Simulation summary

Compound & Symmetry & Case & Method & Remark & Result & observed \\
\hline
Sn$_{3}$STe$_{3}$Se$_{2}$ & P1, no. 1 & - & HISS & - & electronic density of states near the Fermi level (within about 0.2 eV) 0.321 states/eV per atom & - \\
Ta2CrIr & P4/mmm & -1.2% biaxial strain in the (001) plane & HSE06 & - & volume 15.1 Å^3/atom & - \\
InGa$_{2}$Te$_{2}$Se & Cm, no. 8 & (001)-plane biaxial strain: +1.5% & PBEsol+D3(BJ) & - & calculated min. direct gap 1.066 eV & - \\
ZnNbF$_{6}$ & P312, no. 149 & - & SevenNet-l3i5 (machine-learned potential) & - & K$_{0}$ 37 GPa & - \\
HfPtS$_{4}$ & P-3m1, no. 164 & (0001)-plane biaxial strain: -1% & rVV10 & - & volume 20.8 Å^3/atom & - \\
SrCaN2H & P-1 & - & HSE06 & - & volume 16.2 Å^3/atom & - \\
TiMoS$_{4}$ & R3m, no. 160 & uniaxially strained by -2.4% along [1-100] & HSE06+D3(BJ) & - & calculated energy band gap 0.00 eV & - \\
LaScGa$_{2}$ & P4/mmm, no. 123 & - & mBEEF & - & volume 22.3 Å^3/atom & - \\
In3GaSb4 & R3m & - & PBEsol & - & formation energy from the elements -0.07 eV atom⁻¹ & - \\
Y2Sc2AlN5 & R3m & +2% uniaxial strain along [1-100], other dimensions held & LDA & doubtful: the gap is so narrow that the bands may be crossed or inverted & calculated min. direct gap 0.886 eV & - \\
LiAgCu & P3m1 & on the lattice of PdAgCu & PBEsol & - & electronic density of states near the Fermi level (within about 0.2 eV) 0.288 states/eV per atom; average electron speed at the Fermi level 10.20 10⁵ m/s; ħω_p (directional average) 7.542 eV; basal-plane Drude plasma energy ħω_p 8.360 eV; ħω_p,c 5.558 eV; mean ρ$_{0}$ × λ over crystal directions 9.097 10⁻¹⁶ Ω m² & - \\
RbKTl$_{2}$In$_{4}$Te$_{4}$ & C2/m, no. 12 & - & optB88-vdW & - & electronic density of states near the Fermi level (within about 0.4 eV) 0.243 states/eV per atom & - \\
KInO2 & R3m & - & PET-OMat-S (machine-learned potential) & - & directionally averaged lattice thermal conductivity κ$_{L}$ at room temperature 7.651 W/mK; lattice thermal conductivity perpendicular to the c axis at room temperature 9.116 W/mK; c-axis lattice thermal conductivity at room temperature 4.720 W/mK; isotropic average of the lattice thermal conductivity tensor at room temperature in the absence of isotopic disorder 7.687 W/mK & - \\
Sr$_{2}$HfZrO$_{6}$ & Cm, no. 8 & - & r2SCAN & - & volume 15.2 Å^3/atom & - \\
ZrNbVW & F-43m, no. 216 & - & r2SCAN & - & volume 17.1 Å^3/atom & - \\
MoW$_{3}$Te$_{8}$ & P-6m2, no. 187 & - & r²SCAN+rVV10 & - & density 8.159 g/cc; average distance from each atom to its closest neighbor 2.721 Å; lattice parameter a 7.073 Å; unit-cell edge length c 7.838 Å; mean separation ⟨d⟩ between molybdenum and its 6 closest neighbors 2.720 Å; mean separation ⟨d⟩ between tungsten and its 6 closest neighbors 2.721 Å & - \\
Pd$_{2}$AgAu & P2/m, no. 10 & - & HISS & without LO-TO splitting & top zone-centre optical mode 199 cm⁻¹ & - \\
Hf$_{2}$Mo$_{3}$Pt & R-3m, no. 166 & lattice fixed to that of Hf$_{2}$Ta$_{3}$Pt & r²SCAN+SOC & - & calculated energy band gap 0.00 eV & - \\
V$_{5}$Ge & Cmmm, no. 65 & - & PET-OMat-S (machine-learned potential) & - & formation energy from the elements -0.18 eV atom⁻¹ & - \\
Be$_{2}$Zn$_{3}$STe$_{4}$ & R3m, no. 160 & - & PBEsol & doubtful & static relative permittivity 12.2 & - \\
Mo$_{2}$O$_{2}$Br$_{7}$Cl & P1, no. 1 & - & r²SCAN+D3(BJ) & - & mean Br NN distance 2.458 Å & - \\
IrCu$_{2}$Zn & I4/mmm, no. 139 & lattice fixed to that of IrRh$_{2}$Zn & r2SCAN & - & average distance from each atom to its closest neighbor 2.681 Å; average of the 12 shortest interatomic distances from the Cu site 2.686 Å & - \\
PdSnF$_{6}$ & R-3m, no. 166 & - & MS0 & - & directionally averaged hole effective mass (harmonic mean) 1.926 m_0 & - \\
TaNb$_{2}$C$_{2}$ & P4/mbm, no. 127 & - & PET-OMat-S (machine-learned potential) & - & Debye temperature derived from elastic moduli 473.4 K & - \\
KVTe3 & C2221 & - & r2SCAN & without LO-TO splitting & top zone-centre optical mode 299 cm⁻¹ & - \\
Ta$_{2}$Ti$_{2}$CN & Imm2, no. 44 & - & HSE06 & - & calculated energy band gap 0.00 eV & - \\
ZrRhBi & F-43m & +2% biaxial strain in the (001) plane & RS-DDH & - & calculated min. direct gap 1.140 eV & - \\
MgRuSi$_{2}$O$_{6}$ & C2/m, no. 12 & - & r2SCAN & without LO-TO splitting & top zone-centre optical mode 1081 cm⁻¹ & - \\
K$_{2}$PbF$_{6}$ & P-3m1, no. 164 & - & vdW-DF-C09 & - & volume 15.2 Å^3/atom & - \\
Ag$_{2}$Au$_{3}$Zn & P4/mmm, no. 123 & lattice fixed to that of Ag$_{2}$Pd$_{3}$Zn & HISS+SOC & - & calculated energy band gap 0.00 eV & - \\
Ba$_{3}$Sc$_{2}$Cu$_{2}$O$_{5}$S$_{2}$ & I4/mmm, no. 139 & uniaxially strained by -0.75% along [001] & r²SCAN50 & - & calculated energy band gap 5.90 eV & unstrained Ba3Sc2Cu2O5S2 (I4/mmm): band gap = 3.27 eV (powder, diffuse reflectance) \\
SnIn$_{4}$Te$_{7}$ & P-3m1, no. 164 & - & LDA & - & electronic density of states near the Fermi level (within about 0.4 eV) 0.390 states/eV per atom & - \\